Calculations on RbReO4 [I41/amd] with DFT-r2SCAN (remark: without LO-TO splitting) yield a highest-frequency Γ mode without LO–TO splitting of 1006 cm⁻¹. Calculations on Al1 Bi1 O3 [Cmcm] with DFT-HSE06 (remark: without LO-TO splitting) yield a highest-frequency Γ mode without LO–TO splitting of 738 cm⁻¹. Calculations on O6 Ti2 Zr1 [Pbcn] with DFT-r2SCAN (remark: without LO-TO splitting) yield a highest-frequency Γ mode without LO–TO splitting of 877 cm⁻¹. With r2SCAN+rVV10, we obtain for P1 Pd1 S1 [Pbcn] (remark: without LO-TO splitting) a highest-frequency Γ mode without LO–TO splitting of 483 cm⁻¹. With r2SCAN+rVV10, we obtain for KBS2 [R-3c] (remark: without LO-TO splitting) a highest-frequency Γ mode without LO–TO splitting of 954 cm⁻¹. Calculations on Be2 Br3 Cl2 K1 [C2] with r2SCAN+rVV10 (remark: without LO-TO splitting) yield a highest-frequency Γ mode without LO–TO splitting of 600 cm⁻¹. Calculations on MgGeO3 [Pna21] with DFT-r2SCAN (remark: without LO-TO splitting) yield a highest-frequency Γ mode without LO–TO splitting of 770 cm⁻¹. Experimentally, MgGeO3 (R-3) has a highest zone-centre phonon of 722 cm⁻¹ (powder, Raman and infrared spectroscopy). With DFT-r2SCAN, we obtain for hexagonal CaAl2O4 (remark: without LO-TO splitting) a highest-frequency Γ mode without LO–TO splitting of 895 cm⁻¹. With DFT-r2SCAN, we obtain for As2 B1 In1 [I-42d] (remark: without LO-TO splitting) a highest-frequency Γ mode without LO–TO splitting of 572 cm⁻¹. Calculations on Hg2 Mo1 O8 Te2 [C2/c] with DFT-HSE06 (remark: without LO-TO splitting) yield a highest-frequency Γ mode without LO–TO splitting of 953 cm⁻¹. Calculations on Br1 F3 [P212121] with r2SCAN+rVV10 (remark: without LO-TO splitting) yield a highest-frequency Γ mode without LO–TO splitting of 623 cm⁻¹. Calculations on Bi(C2O4)F [C2/m] with DFT-r2SCAN (remark: without LO-TO splitting) yield a highest-frequency Γ mode without LO–TO splitting of 1658 cm⁻¹. Calculations on Na1 O4 Y1 [Fddd] with DFT-HSE06 (remark: without LO-TO splitting) yield a highest-frequency Γ mode without LO–TO splitting of 976 cm⁻¹. Calculations on O12 Ti3 W1 Y2 [P21/c] with DFT-r2SCAN (remark: without LO-TO splitting) yield a highest-frequency Γ mode without LO–TO splitting of 895 cm⁻¹. With r2SCAN+rVV10, we obtain for Br3 K1 Mg1 [Cmcm] (remark: without LO-TO splitting) a highest-frequency Γ mode without LO–TO splitting of 267 cm⁻¹. With r2SCAN+rVV10, we obtain for Cl3 Lu1 [Cmcm] (remark: without LO-TO splitting) a highest-frequency Γ mode without LO–TO splitting of 291 cm⁻¹. With r2SCAN+rVV10, we obtain for B2 O6 S1 [C2] (remark: without LO-TO splitting) a highest-frequency Γ mode without LO–TO splitting of 1502 cm⁻¹. Calculations on Br3 Nb1 O1 [P-421m] with r2SCAN+rVV10 (remark: without LO-TO splitting) yield a highest-frequency Γ mode without LO–TO splitting of 619 cm⁻¹. With r2SCAN+rVV10, we obtain for Be4 O13 S3 [F-43c] (remark: without LO-TO splitting) a highest-frequency Γ mode without LO–TO splitting of 1276 cm⁻¹. With r2SCAN+rVV10, we obtain for Al1 Cs2 F6 Li1 [P-3m1] (remark: without LO-TO splitting) a highest-frequency Γ mode without LO–TO splitting of 698 cm⁻¹. With r2SCAN+D4, we obtain for Cd2P2Se6 [R-3] (remark: without LO-TO splitting) a highest-frequency Γ mode without LO–TO splitting of 462 cm⁻¹. With r2SCAN+rVV10, we obtain for 2H-WSe2 [P63/mmc] (remark: without LO-TO splitting) a highest-frequency Γ mode without LO–TO splitting of 310 cm⁻¹. Experiment gives it a highest zone-centre phonon of 310 cm⁻¹ (resonant Raman scattering). With DFT-r2SCAN, we obtain for F17 Ge2 Lu3 [P-1] (remark: without LO-TO splitting) a highest-frequency Γ mode without LO–TO splitting of 676 cm⁻¹. Calculations on C4 La2 O6 [C2/m] with r2SCAN+rVV10 (remark: without LO-TO splitting) yield a highest-frequency Γ mode without LO–TO splitting of 1832 cm⁻¹. With DFT-r2SCAN, we obtain for Li1 P1 Sn1 [R3m] (remark: without LO-TO splitting) a highest-frequency Γ mode without LO–TO splitting of 324 cm⁻¹. With DFT-r2SCAN, we obtain for Au1 F4 Na1 [P4/mbm] (remark: without LO-TO splitting) a highest-frequency Γ mode without LO–TO splitting of 591 cm⁻¹. With r2SCAN+rVV10, we obtain for CsPbBiS3 [P21/m] (remark: without LO-TO splitting) a highest-frequency Γ mode without LO–TO splitting of 255 cm⁻¹. With r2SCAN+rVV10, we obtain for Ba1 F6 Mg2 [P4/mmm] (remark: without LO-TO splitting) a highest-frequency Γ mode without LO–TO splitting of 495 cm⁻¹. Calculations on Hf1 Ra1 S3 [I4/mcm] with r2SCAN+rVV10 (remark: without LO-TO splitting) yield a highest-frequency Γ mode without LO–TO splitting of 450 cm⁻¹. Calculations on Tl2ZrCl6 [P21/c] with r2SCAN+rVV10 (remark: without LO-TO splitting) yield a highest-frequency Γ mode without LO–TO splitting of 333 cm⁻¹. Calculations on Cs1 Cu1 O2 [Cmcm] with DFT-HSE06 (remark: without LO-TO splitting) yield a highest-frequency Γ mode without LO–TO splitting of 700 cm⁻¹. Calculations on O7 P2 Th1 [P212121] with DFT-r2SCAN (remark: without LO-TO splitting) yield a highest-frequency Γ mode without LO–TO splitting of 1227 cm⁻¹.